{"compound": "Li4NCl", "space_group": "R-3m", "system": "-1% biaxial strain in the (0001) plane", "method": "PBEsol", "electron band mass [mₑ]": 0.42}
{"compound": "Cd2Ni4Eu", "space_group": "I4/mcm, no. 140", "method": "PBE+U", "unit-cell parameter a [Å]": 7.895, "unit cell dimension c [Å]": 7.880}
{"compound": "anatase TiO2", "space_group": "I4_1/amd, no. 141", "system": "-2% uniaxial strain along [001]", "method": "PET-OMAD-S (machine-learned potential)", "V/N [A^3/atom]": 11.2, "observed": "unstrained TiO2 (I41/amd): volume = 12.01 Å³/atom (diffraction)"}
{"compound": "orthorhombic GeSe", "system": "+2% biaxial strain in the (100) plane", "method": "HSE06@PBE", "calculated electronic band gap [eV]": 1.47, "observed": "unstrained GeSe (orthorhombic, Pnma): band gap = 1.1 eV (indirect)"}
{"compound": "Ti2Nb2Se5Te3", "space_group": "Pm, no. 6", "method": "SevenNet-0 (machine-learned potential)", "remark": "doubtful: it includes the strain energy of another functional's geometry", "ΔE_f [eV per atom]": -0.85}
{"compound": "VTi4N5", "space_group": "R-3m, no. 166", "system": "+0.75% biaxial strain in the (11-20) plane", "method": "r²SCAN", "unit cell dimension c [Å]": 36.70, "density [g/cc]": 5.494, "mean NN distance [Å]": 2.105, "minimum first-shell coordination distance d_min of N [Å]": 2.090, "longest N bond length in the first coordination shell [Å]": 2.140, "ε_⊥ (normal to the (11-20) plane) [%]": -0.448}
{"compound": "InBi2CuSe5", "space_group": "P3m1, no. 156", "method": "PBE+D3(BJ)", "unit-cell parameter a [Å]": 4.042, "unit cell dimension c [Å]": 15.57, "density [g/cc]": 7.471, "mean NN distance [Å]": 2.746}
{"compound": "AlIn3N2Sb2", "space_group": "Pmm2, no. 25", "method": "PBEsol", "near-Fermi-level density of states (DOS, window half-width ≈ 0.2 eV) [states/eV per atom]": 0.353}
{"compound": "B1 CaTe", "system": "at 0.5 GPa", "method": "PW91", "electron band mass [mₑ]": 0.36}
{"compound": "TiZr2SSe5", "space_group": "Cm, no. 8", "system": "at 2 GPa", "method": "LDA", "V/N [A^3/atom]": 21.1}
{"compound": "WGe2", "space_group": "I4/mmm, no. 139", "method": "RPBE", "remark": "without LO-TO splitting", "ω_max(Γ) [cm^-1]": 260}
{"compound": "L12 TiAl3", "space_group": "Pm-3m", "method": "PBEsol", "near-Fermi-level density of states (DOS, window half-width ≈ 0.2 eV) [states/eV per atom]": 0.592, "average v_F [10⁵ m/s]": 5.194, "modulus of rigidity (Hill average) [GPa]": 74.92, "Hill Young's modulus E_H [GPa]": 183.8, "C11 [GPa]": 197.1, "C12 [GPa]": 69.64, "observed": "TiAl3 (tI8, I4/mmm): shear modulus = 93 GPa (polycrystal, average of single-crystal constants), Young's modulus = 215.7 GPa (polycrystal, average of single-crystal constants)"}
{"compound": "Zn3HgSe2Te2", "space_group": "P3m1, no. 156", "system": "-1.5% biaxial strain in the (0001) plane", "method": "PBEsol+U", "V/N [A^3/atom]": 25.6}
{"compound": "CuSnPF", "space_group": "P4/mmm, no. 123", "method": "WC", "V/N [A^3/atom]": 16.9}
{"compound": "CoMnSb4", "space_group": "P2/m, no. 10", "system": "+2% uniaxial strain along [100], other dimensions held", "method": "PBEsol", "near-Fermi-level density of states (DOS, window half-width ≈ 0.2 eV) [states/eV per atom]": 0.487, "spin polarisation of the electronic states near the Fermi level [%]": -37.05, "maximum local spin moment [Bohr magnetons]": 2.159, "strain energy [meV atom⁻¹]": 4.139, "stress along the uniaxial loading direction (positive for tension) [GPa]": 3.412}
{"compound": "AlZnScO4", "space_group": "R3m, no. 160", "system": "+1% biaxial strain in the (0001) plane", "method": "PW91", "calculated electronic band gap [eV]": 3.32}